Na4 O5 Te1 (I4) by DSH => calculated lowest direct bandgap 6.186 eV
As1 H1 Sr1 (R3m), ε_biax = +0.75% in the (0001) plane by DFT (r2SCAN) => calculated lowest direct bandgap 2.038 eV
Se1 Sn2 Te3 Zn2 (P3m1) by hybrid DFT (HSE06) => calculated lowest direct bandgap 1.342 eV
MgZnNa4Si2Se8 (Amm2), at 2 GPa by hybrid DFT (HSE06) => calculated lowest direct bandgap 2.327 eV
C12H14N4O6Hg (P-1) by GW (G₀W₀@HSE06) => calculated lowest direct bandgap 5.280 eV
AlN (Fm-3m), -0.75% uniaxial strain along [001] by MN12-L => calculated lowest direct bandgap 7.685 eV [observed: AlN (F-43m): smallest direct gap = 5.93 eV (film, spectroscopic ellipsometry)]
Mg1 Pb3 Sn1 Te5 (R3m) by hybrid DFT (HSE06) => calculated lowest direct bandgap 0.901 eV
Ca8Te3SeF8 (C2/m) by mBEEF => calculated lowest direct bandgap 2.420 eV
Ag2 S3 Ti1 (Cmc2_1) by hybrid DFT (HSE06) => calculated lowest direct bandgap 1.671 eV
CS2 (P42/mnm), +1.5% biaxial strain in the (001) plane by DFT (LDA) => calculated lowest direct bandgap 2.575 eV
Hf2 S3 Te1 (C2/m), +1% axial strain in the [010] direction by MS0 => calculated lowest direct bandgap 0.343 eV
Hf3S5Se (Cm), +2.25% shear strain between [010] and [100] by r2SCAN+D3(BJ) => calculated lowest direct bandgap 1.373 eV [observed: unstrained Hf3S5Se (alloy, P-3m1): band gap = 1.73 eV (300 K, optical absorption edge)]